Simulation summary

Formula & Space group & Method & Remark & Calculated E$_{gap}$ [eV] & observed \\
\hline
Ba$_{4}$Mn$_{2}$O$_{9}$Sr & P321 & HSE06 & - & 4.00 & - \\
N$_{2}$PtTi$_{3}$ & P6$_{3}$/mmc & HSE06 & - & 0.00 & - \\
Ru2HfSn & P4/mmm & HSE06 & - & 0.00 & - \\
PrCu2Si2 & I4/mmm & r2SCAN & 4f levels left out & 0.00 & band gap 0 eV (a metal, no gap) \\
P$_{4}$Sn & P2$_{1}$/c & HSE06 & - & 0.00 & - \\
AlGeMn & Cm & HSE06 & - & 0.00 & AlGeMn (P4/nmm): band gap 0 eV (metallic, no gap) \\
CuF$_{5}$Zn & C2/c & r2SCAN & - & 1.02 & - \\
La$_{2}$MgS$_{5}$Zn & Cmc2$_{1}$ & HSE06 & - & 2.02 & - \\
Ca$_{2}$I$_{2}$S & R$\bar{3}$m & HSE06 & - & 3.70 & - \\
CdF$_{4}$Na$_{2}$ & Pbam & HSE06 & - & 6.09 & - \\
orthorhombic perovskite O$_{3}$SnSr & Pnma & HSE06 & - & 3.54 & band gap 4.0 eV (approximate value) \\
F$_{6}$Ga$_{2}$Ti & C2/m & HSE06 & - & 3.23 & - \\
La$_{2}$S$_{2}$Se & P$\bar{3}$m1 & HSE06 & - & 2.97 & - \\
Sr4PCl5 & Immm & r2SCAN+rVV10 & - & 2.15 & - \\
MnSb$_{2}$Se$_{6}$Tl$_{2}$ & C2/m & HSE06 & - & 0.00 & - \\
AsCsMgO$_{4}$ & R$\bar{3}$ & HSE06 & - & 5.63 & - \\
NdBi2O4Br & P4/mmm & HSE06 & 4f levels left out & 2.14 & - \\
K5AmMo4O16 & P2/m & r2SCAN & - & 0.75 & - \\
Np$_{2}$CmO$_{6}$ & P$\bar{3}$m1 & HSE06 & - & 0.38 & - \\
C$_{15}$H$_{13}$BrO$_{5}$S & P$\bar{1}$ & HSE06 & - & 3.40 & - \\
C$_{6}$H$_{20}$BGaO & P$\bar{1}$ & HSE06 & - & 7.05 & - \\
AsCu$_{2}$KS$_{3}$ & P$\bar{1}$ & r2SCAN & - & 1.39 & - \\
In$_{10}$RhS$_{10}$ & Pbam & HSE06 & - & 0.00 & - \\
Np$_{3}$Rb$_{3}$S$_{8}$V & R$\bar{3}$m & r2SCAN+rVV10 & - & 0.32 & - \\